DFT results

At the DFT (PBE) level, the (010) surface of Sc2Pt3Si2 in Pbam (4.4 Å film) shows an electron work function of 3.78 eV.
At the DFT (PBE) level, the fct FePt(101) surface (d_slab = 4.4 Å) shows an electron work function of 4.76 eV.
At the r2SCAN+D3(BJ)-ATM level, the (11-20) surface of Hg in P63/mmc (11.4 Å film) shows an electron work function of 4.66 eV. Experiment gives Hg (solid, R-3m) a work function of 4.43 eV (polycrystal, 173 K).
At the RPBE level, the (100) surface of Ti2Mo2CN in I-4m2 (8.5 Å film) shows an electron work function of 3.32 eV.
At the SCAN level, the rocksalt TiN(001) surface in #225 (d_slab = 12.7 Å) shows an electron work function of 2.85 eV. In the lab, TiN (Fm-3m) shows a work function of 3.74 eV (approximate value).
At the DFT (PBE) level, the (010) facet of zirconium platinum germanide ZrPtGe2 in #31 (d_slab = 12.4 Å) shows an electron work function of 3.73 eV.
According to revPBE, the (100) surface of TiPtSi2 in Pmn21 (8.1 Å film) has an electron work function of 4.32 eV.
According to AM05, the (100) surface of LuNi2B2C in I4/mmm (3.4 Å film) has an electron work function of 4.18 eV.
At the HSE06+D3(BJ)-ATM level, the (100) facet of lithium gold oxide LiAuO in #139 (d_slab = 9.2 Å) shows an electron work function of 6.25 eV.
At the PBE+D3(BJ) level, an ultrathin sheet of β-MoTe2 (1L) shows an electron work function of 4.45 eV. As measured, MoTe2 (1T' (monoclinic), P21/m) has a work function of 4.5 eV (film, UPS).
At the DFT (LDA) level, the (001) surface of Pt2Mo-type VNi2 in Immm (7.4 Å film) shows an electron work function of 5.27 eV.
According to DFT (PBEsol), the (110) facet of Ru-Al compound RuAl2 in #139 (d_slab = 13.3 Å) has an electron work function of 4.50 eV.
At the DFT (LDA) level, the (101) facet of Co-Sn compound CoSn2 in #140 (d_slab = 4.1 Å) shows an electron work function of 4.66 eV.
According to DFT (LDA), substitutional Cl on the Se site (Cl(Se)) in a sheet of MoSSe (with 14.3% chlorine) (remark: doubtful) has an electron work function of 4.10 eV.
According to DFT (PBE), the (10-10) facet of Ni-Al compound NiAl in #166 (d_slab = 7.1 Å) has an electron work function of 4.35 eV. In experiments on NiAl (CsCl structure (B2), Pm-3m), the work function is 4.81 eV ((110) face, photoemission low-energy cutoff).
At the DFT (PBEsol) level, a film, in (100) orientation, of titanium nickel silicide TiNiSi2 (approximately 8 Å thick, indexed in the unit cell of the ordered structure) shows an electron work function of 4.35 eV.